CdZnS2 (R3m) | DFT (PBEsol) (remark: without LO-TO splitting) | highest Γ-point phonon frequency 324 cm⁻¹
BN (F-43m), +2.4% uniaxial strain along [110] | non-SCC DFTB (tight binding) (remark: without LO-TO splitting) | highest Γ-point phonon frequency 887 cm⁻¹; vs experiment: unstrained BN (F-43m): highest zone-centre phonon = 1054 cm⁻¹
tetragonal Sn<sub>3</sub>SrBa<sub>2</sub>O<sub>9</sub> (P4/mmm) | rigid-ion Morse (force field) (remark: without LO-TO splitting) | highest Γ-point phonon frequency 736 cm⁻¹
WMo (Cmmm), -1.5% biaxial strain in the (010) plane | EAM (force field) (remark: without LO-TO splitting) | highest Γ-point phonon frequency 283 cm⁻¹
tetragonal PtRu (P4/mmm) | WC (remark: without LO-TO splitting) | highest Γ-point phonon frequency 210 cm⁻¹
trigonal SnHfS<sub>4</sub> (P-3m1), at p = 1 GPa | PBE+D3(BJ) (remark: without LO-TO splitting) | highest Γ-point phonon frequency 360 cm⁻¹
TaNbSb2 (Imm2) | DFT (PBEsol) (remark: without LO-TO splitting) | highest Γ-point phonon frequency 239 cm⁻¹
orthorhombic CdPb<sub>3</sub>SeTe<sub>3</sub> (Pmmm), [010] axis strained uniaxially by -2.4% | PET-OMat-S (machine-learned potential) (remark: without LO-TO splitting) | highest Γ-point phonon frequency 118 cm⁻¹
6H-SiC (P63mc) | DFT (PBE) (remark: without LO-TO splitting) | highest Γ-point phonon frequency 919 cm⁻¹; vs experiment: SiC (3-layer polytype, F-43m): highest zone-centre phonon = 795 cm⁻¹ (Raman)
rhombohedral ordered AlP<sub>0.75</sub>As<sub>0.25</sub> (R3m) | GFN1-xTB (tight binding) (remark: without LO-TO splitting) | highest Γ-point phonon frequency 423 cm⁻¹
orthorhombic Mo<sub>2</sub>Al<sub>3</sub> (Fmmm) | EAM (force field) (remark: doubtful: it relaxed to a cell whose proportions differ from the given one's by over 8%; without LO-TO splitting) | highest Γ-point phonon frequency 267 cm⁻¹
cubic NaAu<sub>2</sub> (Fd-3m), at the lattice parameters of Au<sub>2</sub>Bi | MACE-MPA-0 (machine-learned potential) (remark: without LO-TO splitting) | highest Γ-point phonon frequency 156 cm⁻¹
orthorhombic GaIn<sub>6</sub>PAs<sub>6</sub> (Imm2) | SevenNet-0+D3(BJ) (machine-learned potential) (remark: without LO-TO splitting) | highest Γ-point phonon frequency 303 cm⁻¹
C, sheet, +2% uniaxial strain in its plane, at right angles to a shortest lattice vector, other dimensions held | non-SCC DFTB+LJ (tight binding) (remark: doubtful: the k-mesh, or the interpolation on it, may be too coarse; without LO-TO splitting) | highest Γ-point phonon frequency 1681 cm⁻¹
hexagonal ordered Ge<sub>1.5</sub>Si<sub>1.5</sub>N<sub>4</sub> (P-6), [0001] axis strained uniaxially by -0.5% | DFT (PBEsol) (remark: without LO-TO splitting) | highest Γ-point phonon frequency 980 cm⁻¹
La2PbSnSe6 (I4/m) | MACE-MPA-0 (machine-learned potential) (remark: without LO-TO splitting) | highest Γ-point phonon frequency 196 cm⁻¹
monoclinic V<sub>4</sub>NiPt<sub>2</sub>Co (Pm) | SevenNet-0 (machine-learned potential) (remark: without LO-TO splitting) | highest Γ-point phonon frequency 245 cm⁻¹
orthorhombic Cd<sub>3</sub>Se<sub>2</sub>Te (Cmc2<sub>1</sub>), -3.6% strain along the [100] axis, no transverse cell relaxation | DFT (PBEsol) (remark: without LO-TO splitting) | highest Γ-point phonon frequency 200 cm⁻¹
WMoN2 (Pmm2) | PET-OMAD-S (machine-learned potential) (remark: without LO-TO splitting) | highest Γ-point phonon frequency 537 cm⁻¹
Cd4SeTe3 (P3m1), +1% biaxial strain in the (0001) plane | MACE-MPA-0 (machine-learned potential) (remark: without LO-TO splitting) | highest Γ-point phonon frequency 169 cm⁻¹
CuAu I, biaxial ε<sub>∥</sub> = -1%, (001) plane | r2SCAN meta-GGA (remark: without LO-TO splitting) | highest Γ-point phonon frequency 193 cm⁻¹
rhombohedral MgCa<sub>3</sub>LiB<sub>3</sub>N<sub>6</sub> (R-3m), +3.6% biaxial (0001) strain at constant perpendicular cell length | DFT (PBEsol) (remark: without LO-TO splitting) | highest Γ-point phonon frequency 1707 cm⁻¹
MnFeF4 (Cmmm) | PET-OMat-S (machine-learned potential) (remark: without LO-TO splitting) | highest Γ-point phonon frequency 459 cm⁻¹
rhombohedral GeTa<sub>3</sub>C<sub>3</sub>Sn (R3m) | PET-OMAD-S (machine-learned potential) (remark: without LO-TO splitting) | highest Γ-point phonon frequency 716 cm⁻¹
HfTi3Si2Ge2 (Pm) | DFT (PBE) (remark: without LO-TO splitting) | highest Γ-point phonon frequency 382 cm⁻¹
hexagonal CoRh (P-6m2), biaxial ε<sub>∥</sub> = -2.4%, (10-10) plane | SevenNet-l3i5 (machine-learned potential) (remark: without LO-TO splitting) | highest Γ-point phonon frequency 339 cm⁻¹
tetragonal Ni<sub>3</sub>Co<sub>3</sub>Pt<sub>2</sub> (P4mm) | EAM (force field) (remark: without LO-TO splitting) | highest Γ-point phonon frequency 283 cm⁻¹
InGaN2 (R3m) | PET-OMat-S (machine-learned potential) (remark: without LO-TO splitting) | highest Γ-point phonon frequency 622 cm⁻¹
orthorhombic PdCo<sub>5</sub>Fe<sub>6</sub> (Pmmm) | SevenNet-l3i5 (machine-learned potential) (remark: without LO-TO splitting) | highest Γ-point phonon frequency 323 cm⁻¹
tetragonal ZnRhY<sub>2</sub> (P4/mmm), biaxial ε<sub>∥</sub> = +1.5%, (001) plane | DFT (PBE) (remark: without LO-TO splitting) | highest Γ-point phonon frequency 182 cm⁻¹
BaHg (Pm-3m), -1% biaxial strain in the (001) plane | optB86b-vdW (remark: without LO-TO splitting) | highest Γ-point phonon frequency 79 cm⁻¹
inverse perovskite SnCa<sub>3</sub>O | AM05 (remark: without LO-TO splitting) | highest Γ-point phonon frequency 292 cm⁻¹